Computed values

CeB8 in R-3m / PBE / enthalpy of formation: -0.2 eV per atom
Hf2S in P6_3/mmc / r2SCAN+D4 / enthalpy of formation: -1.2 eV per atom
CuKBr3 in P2_1/c / r2SCAN+rVV10 / enthalpy of formation: -1.0 eV per atom
Rh2NpSi2 in I4/mmm / PBE / enthalpy of formation: -0.8 eV per atom
K4S5 in Cm / HSEsol / enthalpy of formation: -0.9 eV per atom
Fe11NaO16 in Cm / r2SCAN+U / enthalpy of formation: -1.7 eV per atom
Al4Pt4Y in P6_3/mmc / PBEsol / enthalpy of formation: -1.1 eV per atom
PdF3 in R-3 / PBE / enthalpy of formation: -1.3 eV per atom [experiment: formation enthalpy = -482 kJ/mol]
Li5Ag5Cu2Se6 in C2 / r2SCAN / enthalpy of formation: -0.6 eV per atom
Co3Si2O5(OH)4 in P31m / r2SCAN+U+rVV10 / enthalpy of formation: -1.8 eV per atom
Co9Cl in I4/mmm / PBE / enthalpy of formation: 0.0 eV per atom
inverse spinel CuFe2O4 in Imma / HSE06 / enthalpy of formation: -1.4 eV per atom [experiment: CuFe2O4 (phase not stated): formation enthalpy = -231.35 kcal/mol (298 K)]